Computed values

At the HSEsol level, NaAlTe2 (space group I4/mcm) shows a magnetic moment per atom of 0.00 μB per atom.
According to hybrid DFT (HSE06), LiSrSeF (space group P4/nmm) has a magnetic moment per atom of 0.00 μB per atom.
At the r2SCAN+rVV10 level, BaTh2TeSe4 (space group Pmc21) shows a formation enthalpy of -2.02 eV per atom.
According to rev-vdW-DF2, RhTeI (space group P3m1) has a mass density of 7.24 g/cc and a formation energy with respect to competing phases of 25 meV atom⁻¹.
According to r2SCAN+rVV10, RbZn4Sb4 (space group Cmmm) has a magnetic moment per atom of 0.00 μB per atom.
At the DFT-PBE level, TaRe3 (space group Pm-3n) shows a volume of 16.0 Å³/atom.
At the DFT (r2SCAN) level, CrV2O7 (space group P-1) shows a formation enthalpy of -2.35 eV per atom.
In the lab, CaCr2O4 (phase not stated) shows a density of 4.8 g/cm³ (pycnometry). According to r2SCAN+rVV10, CaCr2O4 (space group Fd-3m) has a mass density of 4.26 g/cc and a cohesive energy of the solid of 5.71 eV per atom.
In the lab, NaZnPO4 (P21/c) shows a volume of 12.75 Å³/atom (diffraction). According to DFT-PBEsol, sodium zinc phosphate (space group P21/c) has a volume of 13.8 Å³/atom.
Experiment gives Sb2O3 (phase not stated) a cohesive energy of 4.14 eV per atom (heats of formation). Experiment gives Sb2O3 (valentinite, Pccn) a density of 5.79 g/cm³. At the DFT-PBE level, antimony trioxide (space group C2/m) shows a mass density of 4.60 g/cc, a formation energy with respect to competing phases of 19 meV atom⁻¹ and a cohesive energy of the solid of 4.22 eV per atom.
At the r2SCAN+rVV10 level, Cs2TiVCl6 (space group P-3m1) shows a formation enthalpy of -2.12 eV per atom.
At the DFT-PBE level, rubidium hexafluorotantalate (space group P312) shows a mass density of 3.38 g/cc and a cohesive energy of the solid of 5.26 eV per atom.
At the DFT (r2SCAN) level, KAu2 (space group Fd-3m) shows a formation enthalpy of -0.33 eV per atom.
According to DFT (r2SCAN), TmMg9 (space group P4/m) (remark: 4f moments left out) has a magnetic moment per atom of 0.00 μB per atom.
According to HSEsol, KAg2NbS4 (space group Ama2) has a formation enthalpy of -0.83 eV per atom.
According to r2SCANh, potassium aurate (space group Pmmm) has a calculated energy band gap of 2.51 eV.
According to r2SCAN+U, MnPtO4 (space group I41md) has a maximum altermagnetic spin splitting of 0.47 eV, a mean altermagnetic band splitting of 0.077 eV and an energy gain of the most stable altermagnetic configuration over the lowest non-altermagnetic one of 6.3 meV per magnetic atom.
According to r2SCAN+rVV10, KTlPbO2 (space group C2/m) has a volume of 20.6 Å³/atom.
At the r2SCAN+U level, Dy2NiO4 (space group Cmce) (remark: 4f moments left out) shows a magnetic moment per atom of 0.00 μB per atom.
According to r2SCAN+D4, Si3H3(NH2)NCl5 (space group P1) has a mass density of 1.65 g/cc.
At the DFT (r2SCAN) level, Li8N2Te (space group I41md) shows a volume of 11.9 Å³/atom.
According to r2SCAN+rVV10, Cs4SbBr (space group P4/mmm) has a formation enthalpy of -1.00 eV per atom.
At the PBE0 level, RbAl2F7 (space group P2/m) shows a magnetic moment per atom of 0.00 μB per atom.
According to r2SCAN+rVV10, Mg3Cd4TeS6 (space group R3) has a mass density of 4.00 g/cc, a formation energy with respect to competing phases of 44 meV atom⁻¹ and a cohesive energy of the solid of 3.36 eV per atom.